Calculated properties

MACE-MPA-0 (machine-learned potential) predicts that La2Pt4InSi3 [#115] (+1% biaxial strain parallel to (001)) has an average volume per atom of 20 Å³/atom.

OFR2 gives LaTiAgN [Cmcm] a D(E) averaged from about 0.2 eV below to about 0.2 eV above EF of 0.566 states/eV per atom.

HSEsol predicts that SbCr2AlO6 [#146] (remark: doubtful) has a directional harmonic mean hole mass ⟨1/mh*⟩⁻¹ of 1.857 m_e.

r²SCAN+rVV10 predicts that MnTe2 [#12] (remark: doubtful: it includes the strain energy of another functional's geometry) has an enthalpy of formation of -0.4 eV per atom. Experiment gives MnTe2 (Pa-3) a formation enthalpy of -124.7 kJ/mol (powder, 298 K, EMF with liquid electrolyte).

HSE gives ScGa2BN4 [#160] a calculated bandgap energy of 3.4 eV.

GGA-PBEsol gives CaMg2MnSe4 [#69] (remark: doubtful: it relaxed to a cell whose proportions differ from the given one's by over 8%) an average volume per atom of 21 Å³/atom.

HSE predicts that Sr4TaSbN2O6 [#38] has a strong-absorption onset (α = 10 μm⁻¹) of 5.538 eV, an optical reflectance for 589 nm light of 11.54 %, a n(589 nm) of 2.029, a k at 589 nm of 0.000, a n(193 nm) of 2.542 and a k at 193 nm of 0.727.

r²SCAN predicts that MnPd2Li [#225] (same cell size and shape as MnPd2Ga) has a magnetic moment of 1.2 μ_B/atom.